Simulation summary

compound  space group  functional  volume [Å³/atom]  expt.
PbFCl-type zirconium oxysulfide  -  r²SCAN  13.8  ZrOS (P213): volume 15.40 Å³/atom (diffraction)
HgTe (mercury telluride)  F-43m, #216  PET-MAD-S 1.6 (machine-learned potential)  35.6  volume 33.50 Å³/atom (diffraction)
Ni2Co6SiGe3  Pm, #6  MACE-MPA-0 (machine-learned potential)  11.4  -
ordered Zr0.6Ti0.4N  C2/m, #12  SevenNet-0 (machine-learned potential)  11.3  -
Au3Pd  I4/mmm, #139  EAM (force field)  16.4  -
HgCdSSe  R3m, #160  Stillinger-Weber (force field)  26.4  -
HfZrBa2O6  Fm-3m, #225  PET-MAD-S 1.6 (machine-learned potential)  14.7  -
CdI2-type hafnium diselenide  -  LDA  22.9  -
ordered GeS0.2Te0.8  Cm, #8  LDA  24.0  -
Nb4K2RbCsO12  I4/mmm, #139  MACE-MPA-0 (machine-learned potential)  13.8  -
InP (indium phosphide)  -  r2SCAN+D3(BJ)  25.4  volume 25.41 Å³/atom (diffraction)
WMg2CaO6  P2_1/c, #14  MACE-MPA-0 (machine-learned potential)  12.0  -
AlCsS2  C2/c, #15  r²SCAN  31.3  -
InAl2P2As  Cm, #8  PBE  23.4  -
ordered Sn0.25Si0.25Ge0.5  R3m, #160  PET-MAD-S 1.6 (machine-learned potential)  25.0  -
Hg5S2Se2Te  Imm2, #44  Stillinger-Weber (force field)  27.9  -
CuCa2O2Br2  I4/mmm, #139  PBE+D3(BJ)  17.9  volume 18.52 Å³/atom (diffraction)
AlGaSe3  R3c, #161  PBEsol  20.8  -
GaB3P4  P-43m, #215  MS2  13.7  -
PtHfSi2  Pmn2_1, #31  PBE  15.7  -
AgCuBr2  P-4m2, #115  PBEsol  25.0  -
ordered AlAs0.5Sb0.5  R3m, #160  r²SCAN  26.1  -
PtCu  P4/mmm, #123  revPBE  14.2  -
VTaIn2O8  Amm2, #38  PBEsol  14.2  -